First-principles data

According to GGA-PBEsol, Cu3Ni4 (space group I4/mmm, no. 139) ((001)-plane biaxial strain: -0.75%) has a volume per atom of 10.7 Å^3/atom.

At the MACE-MPA-0 (machine-learned potential) level, Y8CoAg2 (space group C2/m) (-0.75% uniaxial strain along [001]) shows a volume per atom of 26.6 Å^3/atom.

At the r²SCAN level, MoSe3 (space group Imma, no. 74) shows a volume per atom of 22.9 Å^3/atom.

According to PET-OMat-S (machine-learned potential), Sc2Ni2Zn (space group Immm) has a volume per atom of 16.0 Å^3/atom.

According to r²SCAN, SnGaIrCa (space group Cmc21, no. 36) (P = 1 GPa) has a volume per atom of 20.4 Å^3/atom.

At the HSEsol level, Al4CuPtCa2 (space group Amm2, no. 38) shows a volume per atom of 19.1 Å^3/atom.

According to rVV10, C16H12N2O8PtS4 (space group P-1, no. 2) (P = 6 GPa) has a volume per atom of 9.4 Å^3/atom. Measurements on C16H12N2O8PtS4 (P-1) at ambient pressure find a volume of 11.49 Å³/atom (173 K, diffraction).

According to MACE-MPA-0 (machine-learned potential), Al4Co8Nb3Ta (space group Pm-3m, no. 221) has a volume per atom of 13.0 Å^3/atom.